DFT results

## BaMoO<sub>4</sub> (P2<sub>1</sub>/m, no. 11)
HSE06 results
computed band gap: 5.78 eV
measured: BaMoO4 (I41/a): band gap = 4.43 eV (Urbach fit of absorption edge)

## NiNb (P2<sub>1</sub>/m, no. 11)
HSE06 results
computed band gap: 0.00 eV

## Hg<sub>2</sub>Cu<sub>3</sub>S<sub>3</sub>Te<sub>2</sub> (R3m, no. 160)
LDA results
computed band gap: 0.00 eV

## BaMgIn<sub>3</sub> (I-4m2, no. 119), (001) biaxial strain, ε = +1%
M06-SX results
computed band gap: 0.00 eV

## CaSn<sub>2</sub>Te<sub>3</sub> (P-3m1, no. 164)
LDA results
computed band gap: 0.43 eV

## B2Al2PSb2As (C2)
HSE06 results
computed band gap: 0.94 eV

## ordered Hf<sub>1.5</sub>Ti<sub>0.5</sub>CGe (P3m1, no. 156)
HSE03 results
computed band gap: 0.00 eV

## Cd3ZnO4 (Pm)
BLYP results
computed band gap: 0.00 eV
measured: Cd3ZnO4 (alloy, Fm-3m): optical gap = 2.8 eV

## NbNiSi (I4/mmm, no. 139)
r²SCAN results
computed band gap: 0.00 eV

## RhPt<sub>5</sub> (Cmmm, no. 65), (010) biaxial strain, ε = +1.5%
LDA results
computed band gap: 0.00 eV

## ordered W<sub>0.5</sub>Mo<sub>0.5</sub>O<sub>2</sub> (Cmmm, no. 65), uniaxial strain ε = -1.5% along [001]
HSE06 results
computed band gap: 0.00 eV

## MnSi<sub>2</sub> (Fm-3m, no. 225)
PBEsol results
computed band gap: 0.00 eV

## ordered KGa<sub>0.5</sub>In<sub>0.5</sub>O<sub>2</sub> (P2/m, no. 10)
evGW0@r2SCAN results
computed band gap: 4.53 eV

## Zn2SeTe (Pmn21)
LDA results
computed band gap: 0.71 eV
measured: ZnSe0.5Te0.5 (alloy, F-43m): band gap = 2.12 eV

## SrCu<sub>2</sub>O<sub>2</sub> (I4<sub>1</sub>/amd, no. 141)
HSE06 results
computed band gap: 3.23 eV
measured: band gap = 3.3 eV

## ZrNi<sub>4</sub>Ag (F-43m, no. 216), (001) biaxial strain, ε = +1.2%
r2SCAN+SOC results
computed band gap: 0.00 eV

## Ti<sub>3</sub>WCu<sub>2</sub> (P4/mmm, no. 123)
BLYP results
computed band gap: 0.00 eV

## Al<sub>2</sub>Te<sub>3</sub> (R-3m, no. 166)
LDA results
computed band gap: 0.00 eV
measured: Al2Te3 (phase not stated): band gap = 2.5 eV

## ZrIr2Zn (P4/mmm), +0.75% biaxial strain in the (110) plane
HSE12s results
computed band gap: 0.00 eV

## HfTiO4 (Pmn21), on the lattice of HfZrO4
HSEsol results
computed band gap: 2.69 eV
measured: HfTiO4 (orthorhombic, Pbcn): optical gap = 3.42 eV (nanostructure, nanocrystalline sputtered film, allowed indirect transition, optical transmission)

## ordered SbSeBr<sub>0.25</sub>Cl<sub>0.75</sub> (P3m1, no. 156)
r2SCAN0 results
computed band gap: 2.22 eV

## Na<sub>7</sub>NbO<sub>6</sub> (R3, no. 146)
HSE06 results
computed band gap: 4.42 eV

## Co3Al2Ge2 (Immm)
HSE03 results
computed band gap: 0.00 eV

## LaZnAl (Ima2, no. 46)
HSE06 results
computed band gap: 0.00 eV

## ordered YClI<sub>1.5</sub>Br<sub>0.5</sub> (P1, no. 1)
PBE0-1/3 results
computed band gap: 5.32 eV

## ordered Sc<sub>0.25</sub>In<sub>0.25</sub>Al<sub>0.5</sub>N (P-4m2, no. 115)
DD-r2SCANH results
computed band gap: 3.51 eV

## TiCu<sub>2</sub>Sb (P4/mmm, no. 123)
PBEsol results
computed band gap: 0.00 eV

## RbBr (P6<sub>3</sub>/mmc, no. 194)
HSE12s results
computed band gap: 5.17 eV
measured: RbBr (rocksalt, Fm-3m): band gap = 7.4 eV

## ordered Sn<sub>0.2</sub>Ge<sub>0.8</sub> (Imma, no. 74), (100) biaxial strain, ε = +2.4%
vdW-DF-cx results
computed band gap: 0.00 eV

## RhPdO2 (R-3m)
HISS+SOC results
computed band gap: 0.00 eV
measured: band gap = 0 eV (metallic, no gap)

## Ti<sub>5</sub>SnIn<sub>2</sub>O<sub>2</sub> (I4/mmm, no. 139)
HSE06 results
computed band gap: 0.00 eV

## ordered CaS<sub>0.5</sub>Se<sub>0.5</sub> (R-3m, no. 166), (0001) biaxial strain, ε = +0.75%
HSE06 results
computed band gap: 3.17 eV